Computed values

σ-nickel pyrophosphate | r2SCAN+U | average volume per atom: 10.4 Å³/atom [lab value: volume 10.68 Å³/atom (diffraction)]
monoclinic PrSeBr in #14 | r2SCAN+rVV10 | average volume per atom: 31.1 Å³/atom
monoclinic WCaN3 in #12 | r²SCAN | average volume per atom: 14.5 Å³/atom
tetragonal Gd4CaON4 in #87 | r²SCAN | average volume per atom: 15.2 Å³/atom
orthorhombic Mg2BaS3 in #63 | r2SCAN+rVV10 | average volume per atom: 22.7 Å³/atom
hexagonal Fe3Zr2Si in #194 | r²SCAN | average volume per atom: 14.6 Å³/atom
monoclinic Li2SnO3 in C2/c | r2SCANh | average volume per atom: 9.8 Å³/atom
tetragonal Al3Au4 in #139 | r²SCAN | average volume per atom: 16.4 Å³/atom
stannite HgCu2GeTe4 | r2SCAN+rVV10 | average volume per atom: 28.2 Å³/atom
rhombohedral AlBa in #166 | optB86b-vdW | average volume per atom: 40.3 Å³/atom
LiBa2Pd in P63/mmc | vdW-DF3-opt2 | average volume per atom: 36.0 Å³/atom
orthorhombic MnBa2Te3 in #62 | r2SCAN+rVV10 | average volume per atom: 36.3 Å³/atom [lab value: volume 36.36 Å³/atom (diffraction)]
hexagonal InAuCe in #189 | r²SCAN | average volume per atom: 24.8 Å³/atom [lab value: volume 24.27 Å³/atom (diffraction)]
cubic ordered Mg0.25Zn0.75Se in #215 | r2SCAN+rVV10 | average volume per atom: 23.3 Å³/atom
tetragonal ZnThAsN in #129 | r²SCAN | average volume per atom: 18.9 Å³/atom
rhombohedral InBi3S6 in #160 | r2SCAN+rVV10 | average volume per atom: 25.2 Å³/atom
orthorhombic Hg2TlCsSe4 in #23 | HSE06 | average volume per atom: 36.6 Å³/atom
Cu4HfTe4 in P-43m | r²SCAN | average volume per atom: 24.8 Å³/atom
triclinic Na4Fe(P3O9)2·4H2O in #2 | r2SCAN+U | average volume per atom: 10.9 Å³/atom
orthorhombic RbAs in #19 | r2SCAN+rVV10 | average volume per atom: 33.8 Å³/atom [lab value: volume 34.27 Å³/atom (diffraction)]
orthorhombic Zr3Hf2Ge2Sb2 in #63 | r2SCAN+rVV10 | average volume per atom: 20.0 Å³/atom
triclinic WLuO4 in #2 | r2SCAN+U+rVV10 | average volume per atom: 12.2 Å³/atom
Ruddlesden–Popper Ti3Sr4O10 | HSE06 | average volume per atom: 12.5 Å³/atom
hexagonal HfScN in #187 | r²SCAN | average volume per atom: 15.4 Å³/atom